Calculated properties

cubic perovskite BaRuO3 [Pm-3m] (at 4 GPa) was studied in DFT-r2SCAN (remark: doubtful), where its mean atomic volume equals 12.7 Å³/atom. Experiment gives BaRuO3 (R-3m) at ambient pressure a volume of 13.78 Å³/atom (diffraction). Within DFT-PBE, hexagonal TaW4N5 [P-6m2] (fixed TaNb4N5 cell) is found to have a density of states N(E) averaged over approximately EF ± 0.2 eV of 0.464 states/eV per atom. Ga2Al4PAs5 [Cm] was studied in GFN1-xTB (tight binding), where its lowest optical-branch frequency at the BZ center (negative for an imaginary mode) equals 47.24 cm⁻¹. zinc-blende gallium(III) phosphide [F-43m] was studied in DFT-r2SCAN, where its Poisson's ratio (Voigt–Reuss–Hill average) equals 0.236, its empirical Vickers hardness estimate equals 8.672 GPa, its polycrystalline P-wave velocity equals 6.338 km s⁻¹, its transverse wave speed cT in a polycrystalline solid equals 3.727 km s⁻¹ and its θD from the mean sound velocity equals 451.4 K. Experiment gives it a Poisson's ratio of 0.31 (single crystal), a Knoop hardness of 9.27 GPa (sphalerite, 25 g load), a longitudinal speed of sound of 6.32 km/s (298 K), a transverse speed of sound of 3.75 km/s and a Debye temperature of 446 K (sphalerite). rhombohedral CaCdF4 [R-3m] ((10-10)-plane biaxial strain: +1.5%) was studied in HSE06@PBE, where its calculated Eg (direct) equals 6.495 eV. Within HSE06@PBE, rhombohedral CdZnSnGeO6 [R3] ([0001]–[1-100] shear strain: +5.4%) (remark: doubtful: differences from other cells or methods may come from unequal k-meshes, smearings or other settings) is found to have a calculated energy gap of 3.18 eV. Within DFT-PBEsol, trigonal CoAgCu [P3m1] (remark: not the ground state) is found to have a formation energy per atom of 0.30 eV atom⁻¹. Within DFT (LDA), In2GaAs3 [P63mc] (+0.5% biaxial strain in the (0001) plane) is found to have a mean atomic volume of 26.0 Å³/atom.